{"compound": "In23NiSc8", "space_group": "No. 123", "method": "r2SCAN meta-GGA", "cell volume per atom [Å³/atom]": 22.0}
{"compound": "GaAg6Mg2", "space_group": "No. 189", "method": "r2SCAN+rVV10", "cell volume per atom [Å³/atom]": 17.0}
{"compound": "Hf9W4Ni", "space_group": "P63/mmc", "method": "r2SCAN meta-GGA", "cell volume per atom [Å³/atom]": 19.7}
{"compound": "Ta2Ca2O7", "space_group": "No. 227", "measured": "volume = 12.67 Å³/atom (diffraction)", "method": "r2SCAN+rVV10", "cell volume per atom [Å³/atom]": 12.8}
{"compound": "Hf3MgN4", "space_group": "No. 221", "method": "r2SCAN+rVV10", "cell volume per atom [Å³/atom]": 11.2}
{"compound": "Na2Pb3S4", "space_group": "C2/m", "method": "HSE06+D3", "cell volume per atom [Å³/atom]": 25.2}
{"compound": "Ca5Sb2Te2", "space_group": "No. 64", "method": "r2SCAN+rVV10", "cell volume per atom [Å³/atom]": 31.1}
{"compound": "ordered SiTe0.5S0.5", "space_group": "No. 26", "method": "r2SCAN+D4", "cell volume per atom [Å³/atom]": 22.6}